Tersoff (force field) gives ZnO (zinc oxide) (R3m) ((101̄0) plane strained biaxially by -2%) a volume of 11.6 Å³ per atom. As measured, unstrained ZnO (P63mc) has a volume of 11.90 Å³/atom (293 K, diffraction).

MACE-MPA-0 (machine-learned potential) predicts that Mn1 O8 Zn6 (Fm3̄m) has a lowest optical phonon at the zone centre (negative if imaginary) of 73.38 cm⁻¹.

DFT (PBEsol) predicts that Ga1 O3 Sc1 (R3̄) has a density of 5.017 g/cm³, a mean distance to the nearest neighbour of 2.001 Å, a lattice constant a of 5.234 Å, a lattice constant c of 13.62 Å and a mean distance from the Ga site to its 6 nearest neighbours of 1.996 Å.

PBEsol0 gives chalcopyrite CdSiAs2 (I-42d) (at 1 GPa) a calculated band gap of 2.10 eV. Experiment gives CdSiAs2 (I-42d) at ambient pressure a band gap of 1.6 eV.

r2SCAN+rVV10 predicts that O8 P2 Pb3 (C2/m) (remark: doubtful) has an electron effective mass of 0.57 electron masses.

HSE06 hybrid DFT predicts that Ba2MnN3 (P-1) has a magnetic moment of 0.00 μB per atom.

MACE-MPA-0 (machine-learned potential) predicts that Mg2HfPb (P4/mmm) has a lowest optical phonon at the zone centre (negative if imaginary) of 89.51 cm⁻¹.

rVV10 predicts that C₂H₈FN₄O₄P (Cc) (-2.4% uniaxial strain parallel to [001]) (remark: doubtful) has an electron effective mass of 3.30 electron masses.